Task: estimate the PET-OMAD-S (machine-learned potential) result for orthorhombic ordered Ta0.375Nb0.625N (Imm2) (+2.4% uniaxial strain along [001]).
Answer: volume 11 Å³/atom

Q: What does DFT-PBE give for trigonal HfTa2C2Si (P3m1)?
A: The volume is 14 Å³/atom.

Task: estimate the SevenNet-l3i5 (machine-learned potential) result for tetragonal K2OsCl5Br (I4mm) (+3% biaxial strain in the (001) plane).
Answer: volume 29 Å³/atom

Q: What does DFT-PBEsol give for rhombohedral Zn2HfGeO6 (R3)?
A: The volume is 11 Å³/atom.

Task: estimate the r2SCAN+D3(BJ) result for cubic barium aluminum tantalate (Fm-3m) (started as R-3).
Answer: volume 13 Å³/atom

Q: What does DFT-PBE give for orthorhombic HfTi2VS8 (Pmmm) (+1% biaxial strain in the (100) plane)?
A: The volume is 20 Å³/atom.

Task: estimate the WC result for trigonal ordered W0.5Mo0.5N (P-3m1).
Answer: volume 10 Å³/atom

Q: What does SevenNet-l3i5 (machine-learned potential) give for orthorhombic TiMo6 (Fmmm) (-2.4% biaxial strain in the (010) plane)?
A: The volume is 16 Å³/atom.

Q: What does DFT (LDA) give for orthorhombic ordered Ge0.5Si0.5O2 (Cmmm)?
A: The volume is 8 Å³/atom.

As measured, PbZrO3 (Amm2) has a volume of 14.36 Å³/atom (diffraction).
Task: estimate the PET-OMat-S (machine-learned potential) result for orthorhombic lead zirconium oxide (Amm2).
Answer: volume 15 Å³/atom

Task: estimate the DFT (LDA) result for trigonal lanthanum yttrium oxide (P-3m1) (-1.6% biaxial strain in the (0001) plane).
Answer: volume 14 Å³/atom

Q: What does DFT-PBEsol give for cubic PtLiSi (F-43m) (+3% biaxial strain in the (001) plane)?
A: The volume is 15 Å³/atom.

As measured, CaCoSi2O6 (C2/c) has a volume of 11.09 Å³/atom (diffraction).
Task: estimate the DFT (r2SCAN) result for CaCoSi2O6 pyroxene (spins ferromagnetic).
Answer: volume 11 Å³/atom

Task: estimate the DFT (r2SCAN) result for tetragonal Pb2HgH6 (I4/mmm).
Answer: volume 13 Å³/atom

Task: estimate the PBEsol+D3(BJ) result for rhombohedral PbCdS2 (R-3m).
Answer: volume 22 Å³/atom

Q: What does PET-OMAD-S (machine-learned potential) give for monoclinic Hf5NbC6 (C2/m) (+1.2% biaxial strain in the (001) plane)?
A: The volume is 12 Å³/atom.